Simulation summary

tetragonal YOF (P4/nmm) by HSE06 → theoretical direct band gap 6.954 eV [experimental value: YOF (R-3m): band gap = 7.2 eV (powder)]
Cs$_{2}$SCl$_{2}$Br$_{4}$ (I4/mmm), on the lattice of Cs2SeCl2Br4 by LC-ωPBE → theoretical direct band gap 7.225 eV
GeH$_{3}$BCl$_{5}$NSi (P2$_{1}$/m), at 3 GPa by r²SCAN+D3(BJ) → theoretical direct band gap 5.321 eV
P2O3 (P21/m) by MN12-SX → theoretical direct band gap 5.035 eV
ZrGe$_{3}$O$_{8}$ (C2/m) by HSE06@PBE → theoretical direct band gap 3.784 eV
In$_{2}$Ga$_{3}$P$_{4}$Sb (Cm), -1.2% uniaxial strain along [010] by PBEsol → theoretical direct band gap 0.554 eV
SnSb$_{4}$Se$_{7}$ (P$\bar{3}$m1) by HSE06 → theoretical direct band gap 0.289 eV
Li$_{3}$SbS$_{3}$ (R$\bar{3}$), -2% biaxial strain in the (0001) plane by LDA → theoretical direct band gap 2.315 eV
AgYIn$_{2}$I$_{6}$ (R3) by HSE06 (remark: doubtful: the cell's symmetry or starting geometry may have kept it from a lower structure) → theoretical direct band gap 2.594 eV, hole eff. mass (directional harmonic avg.) 1.435 mₑ
CO$_{2}$ (P4$_{2}$/mnm), at 6 GPa by HSE06+D3 (remark: doubtful: two programs disagree under rVV10) → theoretical direct band gap 9.263 eV, hole eff. mass (directional harmonic avg.) 1.973 mₑ
Rb$_{3}$TcO$_{4}$ (I$\bar{4}$2m), +1% uniaxial strain along [100] by RS-DDH → theoretical direct band gap 3.741 eV
AlSe (Pnnm) by MN12-SX → theoretical direct band gap 2.728 eV, median optical transition energy E$_{med}$ 5.962 eV
PbIn$_{2}$O$_{4}$ (Fd$\bar{3}$m), on the lattice of CaIn2O4 by HSEsol → theoretical direct band gap 3.250 eV
Fe$_{2}$As$_{2}$TeSe (P$\bar{1}$) by revM11 → theoretical direct band gap 6.218 eV
Mg5SSeTe3 (R3m) by GW (G₀W₀@r²SCAN) → theoretical direct band gap 3.219 eV
W$_{2}$MoSe$_{4}$Te$_{2}$ (P3m1) by TASK → theoretical direct band gap 0.867 eV
Mg$_{2}$Pb$_{2}$SSe$_{3}$ (P3m1) by HSE06 → theoretical direct band gap 2.291 eV
Ba$_{3}$SrPd$_{4}$Te$_{4}$ (C2), +1.5% biaxial strain in the (010) plane by HSE06 → theoretical direct band gap 0.686 eV
ordered HgSe$_{0.8}$Te$_{0.2}$ (R3m) by PBEsol0 (remark: doubtful: the k-mesh, or the interpolation on it, may be too coarse) → theoretical direct band gap 0.258 eV
Pb$_{5}$Hf$_{3}$Ti$_{2}$O$_{15}$ (R3m) by TASK → theoretical direct band gap 3.619 eV
wolframite InNbO$_{4}$, +0.5% uniaxial strain along [010] by evGW@r²SCAN → theoretical direct band gap 5.539 eV, median optical transition energy E$_{med}$ 9.594 eV
TiP$_{2}$O$_{6}$F$_{2}$ (P$\bar{3}$), at 0.5 GPa by HSE06+D3 → theoretical direct band gap 4.615 eV
C$_{42}$F$_{28}$ (P$\bar{1}$) by LDA → theoretical direct band gap 1.369 eV
C$_{10}$H$_{6}$S$_{2}$ (P$\bar{1}$), on the lattice of C10H6Se2 by M05-2X → theoretical direct band gap 5.756 eV